Calculated properties

In the lab, unstrained Li2O (Fm-3m) shows an electronic permittivity of 2.68 (infrared reflectivity). In the lab, unstrained Li2O (antifluorite (C1), Fm-3m) shows a refractive index of 1.644 (at 589 nm). Within r²SCAN, Li2O in Pnma (+0.5% uniaxial strain along [010]) is found to have a wavenumber of the lowest-lying optical phonon at the Brillouin zone centre (negative if imaginary) of 158.0 cm⁻¹, an average ε$_{∞}$ of 2.867 and an isotropically averaged refractive index n(λ → ∞) of 1.693.
CaMg$_{2}$PAs in No. 156 was studied in PET-OMat-S (machine-learned potential), where its G$_{VRH}$ equals 37.69 GPa, its E$_{Hill}$ equals 91.07 GPa, its elastic stiffness constant C$_{11}$ equals 106.6 GPa, its elastic stiffness constant C$_{12}$ equals 34.32 GPa, its elastic stiffness constant C$_{13}$ equals 25.49 GPa and its elastic stiffness constant C$_{33}$ equals 87.86 GPa.
VFePtPd in No. 119 was studied in DFT-LDA (remark: doubtful), where its atomic volume equals 13.0 Å³/atom.
Cu$_{2}$InBS$_{4}$ in No. 82 was studied in r2SCAN-L, where its atomic volume equals 17.6 Å³/atom.
Within r²SCAN, La2CuAu in Amm2 is found to have a mean density of states in a window of roughly ±0.2 eV centred on E$_{F}$ of 0.706 states/eV per atom, a mean carrier speed at the Fermi energy of 3.789 10⁵ m/s, a polarization-averaged intraband plasma energy of 3.617 eV and a directionally averaged resistivity–mean free path product of 18.60 10⁻¹⁶ Ω m².
Within MACE-MPA-0 (machine-learned potential), LaTi$_{2}$CoPd in No. 107 is found to have a wavenumber of the lowest-lying optical phonon at the Brillouin zone centre (negative if imaginary) of 84.48 cm⁻¹.
La$_{2}$AgIn$_{3}$ in No. 156 was studied in PET-OMAD-S (machine-learned potential) (remark: without LO-TO splitting), where its highest optical phonon frequency at Γ equals 153 cm⁻¹.
Within PET-OMAD-S (machine-learned potential), BaSrZnCd3Al2Si2 in P1 is found to have a compression modulus of 56 GPa.
When unstrained CdS (greenockite, P63mc) is measured, the band gap is 2.4 eV. Within MS-B86bl, rock salt CdS in No. 225 (under uniaxial strain of +0.5% in the [111] direction) is found to have a calculated E$_{gap}$ of 0.52 eV.
CdPtSn$_{2}$O$_{6}$ in No. 65 (under uniaxial strain of +0.75% in the [001] direction) was studied in r²SCAN, where its cell length a equals 7.478 Å, its length of lattice vector b equals 10.33 Å, its lattice constant c equals 3.271 Å, its calculated density equals 8.421 g cm⁻³, its mean NN distance equals 2.065 Å and its minimum distance from O to its nearest neighbors equals 2.003 Å.
Within N12, In$_{2}$Al$_{3}$GaAs$_{4}$P$_{2}$ in No. 8 is found to have an atomic volume of 23.2 Å³/atom.
Pt in P63/mmc was studied in EAM (force field), where its wavenumber of the lowest-lying optical phonon at the Brillouin zone centre (negative if imaginary) equals 28.95 cm⁻¹.
ordered In$_{0.25}$Al$_{0.75}$Se in No. 186 was studied in TASK, where its calculated E$_{gap}$ equals 2.01 eV.
CaWSe$_{2}$O$_{2}$ in No. 80 was studied in r²SCAN, where its atomic volume equals 20.1 Å³/atom.
TiO in No. 187 was studied in vdW-DF2, where its mean density of states in a window of roughly ±0.2 eV centred on E$_{F}$ equals 0.041 states/eV per atom.
PdAu$_{2}$Zn in No. 99 was studied in r2SCAN-L, where its mean density of states in a window of roughly ±0.2 eV centred on E$_{F}$ equals 0.294 states/eV per atom and its mean carrier speed at the Fermi energy equals 9.487 10⁵ m/s.
Within rVV10, HfPtS$_{4}$ in No. 164 (under biaxial strain of -2% in the (0001) plane) is found to have a calculated E$_{gap}$ of 0.59 eV.
ZrRhAu$_{2}$ in No. 123 was studied in r²SCAN, where its mean density of states in a window of roughly ±0.2 eV centred on E$_{F}$ equals 0.987 states/eV per atom and its mean carrier speed at the Fermi energy equals 2.455 10⁵ m/s.
Within BEEF-vdW, In$_{3}$Sn in No. 221 is found to have a mean carrier speed at the Fermi energy of 9.971 10⁵ m/s.
Within SCAN+rVV10, MoNiAl in No. 187 (remark: doubtful) is found to have a net magnetic moment μ of 0.22 μB/atom.
Pd$_{2}$PtSn in No. 123 (-4.5% biaxial strain parallel to (001), zero out-of-plane strain) was studied in r²SCAN (remark: doubtful: the average over energy may be far from the value at the Fermi level itself, and can even change the other way), where its mean density of states in a window of roughly ±0.2 eV centred on E$_{F}$ equals 0.266 states/eV per atom.
In the lab, ZnSnP2 (I-42d) at ambient pressure shows a band gap of 1.45 eV (298 K). Within DD-RSH-CAM, ZnSnP$_{2}$ in No. 115 (2 GPa) is found to have a calculated E$_{gap}$ of 1.32 eV.
BaAgZn$_{2}$ in No. 225 was studied in WC, where its mean density of states in a window of roughly ±0.2 eV centred on E$_{F}$ equals 0.792 states/eV per atom and its mean carrier speed at the Fermi energy equals 4.509 10⁵ m/s.
YTl$_{2}$InCl$_{6}$ in No. 146 was studied in HSE, where its enthalpy of formation equals -1.64 eV atom⁻¹.
LiRhF$_{4}$ in No. 65 ([010] axis strained by +2.4%, remaining dimensions unchanged) was studied in Hartree-Fock+SOC, where its energy difference ΔE with respect to the unstrained lattice equals 0.663 meV per atom and its uniaxial normal stress (compression negative) equals 0.708 GPa.
Ti$_{7}$Ge in No. 200 (at the lattice parameters of V$_{7}$Ge) was studied in DFT-LDA, where its mean density of states in a window of roughly ±0.2 eV centred on E$_{F}$ equals 1.416 states/eV per atom.
As measured, Ru (P63/mmc) has a Debye temperature of 600 K (hexagonal, approximate). Within GGA-PBEsol, hcp Ru is found to have a Debye characteristic temperature from elastic data of 583.0 K.
FePtMnNi$_{5}$ in No. 123 was studied in GGA-PBEsol, where its compression modulus equals 218 GPa.
NiGaAl in No. 216 was studied in GGA-PBEsol, where its calculated E$_{gap}$ equals 0.00 eV.
Ti$_{2}$Co$_{3}$Al in No. 166 was studied in HSE, where its elastic stiffness constant C$_{33}$ equals 357.6 GPa, its elastic stiffness constant C$_{44}$ equals 60.79 GPa, its polycrystalline Poisson's ratio ν (Hill average) equals 0.291, its longitudinal wave velocity of the polycrystalline aggregate equals 6.835 km/s, its transverse elastic wave velocity in the polycrystal equals 3.709 km/s and its Debye characteristic temperature from elastic data equals 531.8 K.
MgZr$_{3}$Ti$_{2}$ in No. 123 was studied in GGA-PBEsol, where its resistivity–mean free path product in the basal plane equals 8.608 10⁻¹⁶ Ω m², its product of resistivity and electron mean free path along the c direction equals 29.34 10⁻¹⁶ Ω m², its polycrystalline Poisson's ratio ν (Hill average) equals 0.291, its longitudinal wave velocity of the polycrystalline aggregate equals 5.057 km/s, its transverse elastic wave velocity in the polycrystal equals 2.747 km/s and its Debye characteristic temperature from elastic data equals 333.6 K.
Within GGA-PBEsol, CdY$_{4}$Zn$_{2}$Al in No. 166 is found to have an enthalpy of formation of -0.37 eV atom⁻¹.